Calculations on the Ir-In compound Ir3In (space group #221) with optB86b-vdW yield an electronic density of states near the Fermi level (within about 0.2 eV) of 1.060 states/eV per atom, a Voigt–Reuss–Hill shear modulus of 89.35 GPa, a modulus of elasticity (Hill average) of 240.8 GPa, a C11 of 329.1 GPa, a C12 of 230.1 GPa and a C44 of 132.6 GPa.
With DFT-r2SCAN, we obtain for cesium rubidium thallium fluoride (Cs2RbTlF4) (space group #10) a ΔH_f of -2.60 eV/atom.
Calculations on TaOI3 (space group C2/m) with MACE-MPA-0+D3(BJ) (machine-learned potential) yield a ΔH_f of -1.46 eV/atom.
With DFT-PBEsol, we obtain for the Ta-Pt compound TaPt (space group #63) (-3% isotropic strain within the (010) plane) an electronic density of states near the Fermi level (within about 0.2 eV) of 0.898 states/eV per atom, an avg. Fermi velocity v_F of 4.353 10⁵ m/s and a half-trace of the in-plane stress tensor (compression negative) of -12.41 GPa.
With DFT-PBEsol, we obtain for rutile SnO2 (space group P42/mnm) a K_0 of 190 GPa. Experimentally, SnO2 (P42/mnm) has a bulk modulus of 212.3 GPa (rutile).
With PET-MAD-S 1.6 (machine-learned potential), we obtain for the Ti-Ru compound Ti3Ru (space group #71) (+2% isotropic strain within the (001) plane) a lowest zone-center optical phonon frequency (negative if imaginary) of 172.1 cm⁻¹.
Calculations on the W-Cu-Pd compound W2CuPd3 (space group #25) with PET-MAD-S 1.6 (machine-learned potential) yield a V/N of 14.5 A^3/atom.
Calculations on stannite Cu2CdSiTe4 (space group #121) (+1.5% equibiaxial strain in (001), other strain components zero) with GW (G₀W₀@PBEsol) yield a theoretical band gap of 0.78 eV.
With PET-OMAD-S (machine-learned potential), we obtain for zirconium tantalum carbide (ZrTaC2) (space group #99) a ΔH_f of -0.84 eV/atom.
Calculations on francium silver chloride (Fr2Ag3Cl5) (space group #12) with DFT-HSE06 yield a theoretical band gap of 3.65 eV.
With TASK, we obtain for zirconia (ZrO2) (space group #137) (+1.5% shear deformation between [100] and [001]) a theoretical band gap of 5.22 eV. Measurements on unstrained ZrO2 (tetragonal, P42/nmc) find a band gap of 5.8 eV.
With r2SCAN+rVV10, we obtain for ordered Ga0.75Al0.25N (space group #160) (uniaxial strain ∥ [11-20]: +0.8%) a V/N of 11.1 A^3/atom.
With DFT-PBEsol, we obtain for magnesium cadmium sulfide (MgCd2S3) (space group #156) a static dielectric constant of 8.5.
Calculations on CdPdNiIn (space group F-43m) with DFT-PBEsol yield a ΔH_f of -0.26 eV/atom.
Calculations on vanadium molybdenum oxide (V2MoO8) (space group #35) (uniaxial strain ∥ [100]: +1%) with DFT-r2SCAN yield an a of 3.678 Å, a cell length b of 19.09 Å, a c of 4.121 Å, a ρ_calc of 3.741 g/cm³, an average nearest-neighbor distance of 1.723 Å and a minimum distance from Mo to its nearest neighbors of 1.694 Å. Experiment gives V2MoO8 (Cmm2) a = 3.62, b = 19.4, c = 4.13 Å (diffraction, on the paper's own axes).
With DFT-r2SCAN, we obtain for TaPd (space group P4/nmm) (+3% biaxial strain in the (001) plane) (remark: without LO-TO splitting) a highest-frequency Γ mode without LO–TO splitting of 182 cm⁻¹.